Benchmark for LiSrB9O15 (R3c)

### Volume
| source | value | notes |
|---|---|---|
| r2SCAN meta-GGA | 11.03 Å³/atom | calculated |
| experiment | 10.98 Å³/atom | diffraction |